Calculations on Heusler GaTaCo2 (transition: Curie) with PBE linear response, Monte Carlo yield a Curie point from linear-response theory of 439 K. Calculations on FeB-type MnB [Pnma] (transition: Curie) with PBE linear response, Monte Carlo yield a Curie point from linear-response theory of 811 K. Experiment gives it a Curie temperature of 578 K. Calculations on MnAuSn [F-43m] (transition: Curie) with PBE linear response, Monte Carlo yield a Curie point from linear-response theory of 754 K. In experiments on MnAuSn (F-43m), the Curie temperature is 570 K. Calculations on VFeF6 [R-3] (transition: Curie) with r²SCAN linear response, Monte Carlo yield a Curie point from linear-response theory of 217 K. Calculations on rutile-type chromium dioxide (transition: Curie) with r²SCAN linear response, Monte Carlo yield a Curie point from linear-response theory of 796 K. When CrO2 (P42/mnm) is measured, the Curie temperature is 386.5 K (rutile, magnetic critical-point behavior). Calculations on SrLaCoFeO6 [R3] (transition: Curie) with r²SCAN+U linear response, Monte Carlo yield a Curie point from linear-response theory of 496 K. With PBE linear response, Monte Carlo, we obtain for Heusler SnMnNi2 [Fm-3m] (transition: Curie) a Curie point from linear-response theory of 356 K. Measurements on it find a Curie temperature of 342 K. Calculations on V2FeSe4 [I41md] (transition: Curie) with r²SCAN linear response, Monte Carlo yield a Curie point from linear-response theory of 292 K.